Computed values

We ran HSE06+D3 on Ga2As2HBr [R3m] and found that its calculated least direct gap is 1.95 eV and its density is 4.70 g/cm³.
When a (102) slab of Ni-Zn-Ga compound NiZnGa$_{4}$ [P4/mmm, tetragonal] (nonmagnetic calculation) is calculated with GGA-PBEsol, the surface energy is 0.81 J/m².
We ran r²SCAN on CsInSb$_{3}$As [Pnma, orthorhombic] and found that its calculated band gap is 0.77 eV.
When aluminum nitride (AlN) [R-3c, rhombohedral] is calculated with HSE, the calculated least direct gap is 3.20 eV. As measured, AlN (F-43m) has a smallest direct gap of 5.93 eV (film, spectroscopic ellipsometry).
When the vanadium cobalt phosphide VCoP [F-43m, cubic] is calculated with r²SCAN, the largest atomic moment is 1.05 μB, the magnetisation is 0.31 T, the size of the spin polarisation at Fermi level is 100 % and the lead of parallel spins over the best other order is 71 meV per magnetic atom.
When the (210) surface of CuBe2BS4 [Pnma] is calculated with r2SCAN+rVV10, the surface energy is 0.65 J/m².
When CsAlSi16 [Fd-3m] is calculated with r²SCAN, the reflectance at 58.4 nm by TDDFT is 5.8 %, the reflectance at 30.4 nm by TDDFT is 0.18 %, the depth of absorption at 58.4 nm by TDDFT is 39.2 nm and the depth of absorption at 30.4 nm by TDDFT is 255.9 nm.
When Cd$_{2}$AsI [I-42d, tetragonal] (temperature: 300) is calculated with Boltzmann equation in the hybrid HSE06+D3, the mean lattice thermal conductivity at 300 K by the Boltzmann equation in HSE06 is 0.84 W/(m K), the lattice thermal conductivity in its worst direction at 300 K by the Boltzmann equation in HSE06 is 0.83 W/(m K), the ratio of the best direction's lattice thermal conductivity to the worst's at 300 K by the Boltzmann equation in HSE06 is 1.06, the mean width of the phonons, as a share of their frequency, at 300 K by the Boltzmann equation in HSE06 is 4.94 % and the share of the lattice thermal conductivity that is tunnelling between modes at 300 K by the Boltzmann equation in HSE06 is 13.67 %.
When B-vanadium(V) oxide [C2/c, monoclinic] is calculated with r2SCANh, the calculated band gap is 2.47 eV. Experimentally, V2O5 (orthorhombic, Pmmn) has an optical gap of 2.2 eV (single crystal, optical absorption edge).
When Ba2LuSbO6 [Fm-3m] (temperature: 300) is calculated with Boltzmann equation in PET-MAD, on a structure that the potential relaxed and DFT didn't, the mean lattice thermal conductivity at 300 K by the Boltzmann equation in a learned potential is 5.76 W/(m K), the lattice thermal conductivity in its best direction at 300 K by the Boltzmann equation in a learned potential is 5.76 W/(m K), the lattice thermal conductivity in its worst direction at 300 K by the Boltzmann equation in a learned potential is 5.76 W/(m K), the ratio of the best direction's lattice thermal conductivity to the worst's at 300 K by the Boltzmann equation in a learned potential is 1.00, the mean lattice thermal conductivity with one isotope of each element at 300 K by the Boltzmann equation in a learned potential is 5.78 W/(m K) and the mean width of the phonons, as a share of their frequency, at 300 K by the Boltzmann equation in a learned potential is 2.05 %.
When LiMg$_{4}$Pd$_{4}$GeSb$_{3}$ [R3m, rhombohedral] is calculated with r2SCAN+rVV10, the least plasma energy over polarisations is 4.53 eV, the ratio of the second-greatest to the greatest of the three principal plasma energies is 1, the share of sunlight that a flat surface absorbs is 36 %, the transmittance of daylight through a film 10 nm thick is 84 %, the plasmonic quality −ε1/ε2 at 633 nm is 1.60 and the reflectance at 633 nm is 61 %.
We ran r²SCAN on Mg3Nb6O11 [P-3m1] and found that its shear modulus is 95 GPa and its Young's modulus is 246 GPa.
We ran r²SCAN on a (112) slab of BaTeF [P4/nmm, tetragonal] and found that its surface energy is 0.19 J/m².
When the Sc-Pt-In compound ScPtIn [P-62m, hexagonal] is calculated with isotropic Eliashberg theory in r2SCAN, the superconducting temperature by isotropic Eliashberg theory is 3.0 K.
We ran r2SCAN+rVV10 on a (110) slab of lanthanum indium bismuth antimonide La$_{2}$In$_{2}$BiSb$_{3}$ [Pm, monoclinic] and found that its surface energy is 0.78 J/m².
When a (100) slab of ordered Ba$_{0.5}$Sr$_{0.5}$O [Fd-3m, cubic] is calculated with r2SCAN+rVV10, the surface energy is 0.60 J/m².
We ran r2SCAN+rVV10 on the (100) surface of Ba3SnS [Pnma] and found that its surface energy is 0.53 J/m².
When rutile tin dioxide (temperature: 300, grain: 20) is calculated with GGA-PBEsol, the lattice thermal conductivity along c at 300 K by the Boltzmann equation in PBEsol is 49.80 W/(m K). In the lab, it shows a thermal conductivity of 51.4 W/(m K) (tetragonal, single crystal, along c, 298 K, laser flash).
When the rubidium calcium fluoride Rb$_{6}$CaF$_{8}$ [Fm-3m, cubic] is calculated with r2SCAN, at 300 K with vibrations, the volume at 300 K with vibrations by r2SCAN is 23.62 Å³ per atom.
We ran r²SCAN on Ruddlesden-Popper Sr2TiO4 [I4/mmm] and found that its bulk modulus is 139 GPa.
We ran r2SCAN+U on the titanium vanadium oxide TiV$_{2}$O$_{6}$ [Pmn2$_{1}$, orthorhombic] and found that its density is 4.48 g/cm³.
We ran r²SCAN on the Ti-Ga-Al compound TiGaAl$_{2}$ [I4/mmm, tetragonal] and found that its shear modulus is 93 GPa and its Young's modulus is 219 GPa.
When LiHoMgWN$_{4}$ [P2$_{1}$/c, monoclinic] is calculated with HSE (remark: 4f levels left out), the calculated band gap is 3.37 eV.
We ran r²SCAN on half-Heusler yttrium platinum antimonide (temperature: 300) and found that its lattice thermal conductivity in its best direction at 300 K by the Boltzmann equation in r2SCAN is 4.18 W/(m K), its mean lattice thermal conductivity with one isotope of each element at 300 K by the Boltzmann equation in r2SCAN is 4.20 W/(m K), its share of the heat-carrying phonons' scattering that is by four-phonon collisions at 300 K by the Boltzmann equation in r2SCAN is 6.7 %, its free path beyond which half of the heat is carried at 300 K by the Boltzmann equation in r2SCAN is 33.1 nm, its lattice thermal conductivity along a at 300 K by the Boltzmann equation in r2SCAN is 4.18 W/(m K) and its lattice thermal conductivity along b at 300 K by the Boltzmann equation in r2SCAN is 4.18 W/(m K).
We ran r2SCAN+U on gaudefroyite (Ca$_{4}$Mn$_{3}$O$_{3}$(BO$_{3}$)$_{3}$(CO$_{3}$)) and found that its calculated least direct gap is 1.95 eV.
When LiYMgWN$_{4}$ [Pc, monoclinic] is calculated with HSE, the calculated band gap is 4.15 eV.
We ran TASK on MgBeSi$_{2}$As$_{4}$ [I-4, tetragonal] and found that its calculated excess of the least direct gap over the band gap in TASK is 0.00 eV.
When Ni2V2O7 [C2/m] is calculated with r2SCAN+U, the largest atomic moment is 1.70 μB, the magnetisation is 0.00 T and the lead of parallel spins over the best other order is -1 meV per magnetic atom.
We ran r2SCAN+rVV10 on a (10-1) slab of sodium silver selenide NaAgSe$_{2}$ [C2/m, monoclinic] and found that its surface energy is 0.32 J/m².
We ran r²SCAN on the Cs-Ga-Al-Bi compound Cs$_{4}$GaAlBi$_{4}$ [Pnma, orthorhombic] and found that its volume is 46.2 Å³ per atom.
We ran r²SCAN on Na$_{2}$BiSbS$_{4}$ [P2$_{1}$/m, monoclinic] and found that its net moment is 0.00 μB per atom.
When the (121) surface of Sr4Al6WO16 [I-4] is calculated with r²SCAN, the surface energy is 1.20 J/m².